First-principles data

r2SCAN gives the neutral In vacancy ($\mathrm{V_{In}}$) in Au$_3$InPd$_2$ [Fddd, No. 70] (36-atom cell, μ$_i$ = μ$_i$(pure element)) a formation energy of 2.11 eV.

HSE06 predicts that substitutional La on the Ba site ($\mathrm{La_{Ba}}$) in cubic BaMoO$_3$ (1-in-8 replacement) has a density of states within about 0.4 eV of the Fermi level of 0.313 states/eV per atom.

PBEsol predicts that the neutral S vacancy ($\mathrm{V_{S}}$) in AgPd$_2$S$_3$ [P$\bar{3}$m1, No. 164] (36-atom cell, μ$_i$ = μ$_i$(pure element)) has a formation energy of 1.54 eV.

HLE16 predicts that BiInTe [Pnma, No. 62] has a calculated widest gap near the Fermi level of 1.106 eV and a calculated gap between filled and empty levels of 1.106 eV.

GAM predicts that a (0 0 1) slab of HfTa$_5$W$_6$ [Immm, No. 71] (20.5 Å thick film) (remark: doubtful: it includes the strain energy of another functional's geometry) has a surface energy of 3.56 J/m2.

HSE06 gives C$_4$HfSiTi$_2$ [P3m1, No. 156] a lattice constant a of 3.366 Å, a lattice constant c of 10.54 Å, a density of 5.622 g/cm³, a mean distance to the nearest neighbour of 1.980 Å and a shortest distance between two atoms of 1.848 Å.

r2SCAN predicts that a (11$\bar{2}$0) slab of Al$_6$Cu$_3$Ni [P3m1, No. 156] (6.1 Å thick film) has a mean distance to the nearest neighbour of 2.429 Å, a distance between the film's outermost nuclei of 4.372 Å and a shortest distance between two atoms of 2.344 Å.

PBEsol gives AgRh$_2$Zr$_2$ [P4/mbm, No. 127] (remark: without LO-TO splitting) a highest zone-center phonon frequency of 233 cm-1.

LDA gives BaGeMg [Pnma, No. 62] (remark: doubtful: it includes the strain energy of another functional's geometry) a formation energy of -0.61 eV/atom.

PBEsol predicts that Cd substituting for Si in Bi4Si3O12 [I-43d] (1 in 6) has a calculated widest gap near the Fermi level of 3.519 eV and a calculated gap between filled and empty levels of 0.000 eV. As measured, undoped Bi4Si3O12 (I-43d) has an optical gap of 4.35 eV (single crystal, transmission cut-off wavelength).

r2SCAN gives a (0 1 0) slab of AlPt$_5$ [Cmmm, No. 65] (5.8 Å thick film) a mean distance to the nearest neighbour of 2.670 Å, a distance between the film's outermost nuclei of 3.660 Å and a shortest distance between two atoms of 2.668 Å.

LDA predicts that substitutional F on the N site ($\mathrm{F_{N}}$) in zinc blende gallium(III) nitride (1-in-16 replacement) (remark: doubtful: it includes the strain energy of another functional's geometry) has a substitution energy of 0.56 eV.

Stillinger-Weber (force field) predicts that ordered Hg$_{0.4}$Zn$_{0.6}$Se$_{0.2}$S$_{0.4}$Te$_{0.4}$ [Cm, No. 8] has a bulk modulus of 71 GPa.

r²SCAN+D3(BJ)-ATM predicts that a neutral Se vacancy (next to 1 Sn and 2 Ti) in a sheet of TiSn2Pt2Se10 (30-atom cell, from the pure elements) (remark: doubtful: it includes the strain energy of another functional's geometry) has a formation energy of 1.88 eV.

HSE06 predicts that HKPd [Cmcm, No. 63] has a volume of 23.0 Å³/atom.

PBEsol gives the (10-10) surface of Mg3RuPd2Sn3 [P-62m] (13.1 Å film) a calculated band gap of 0.00 eV.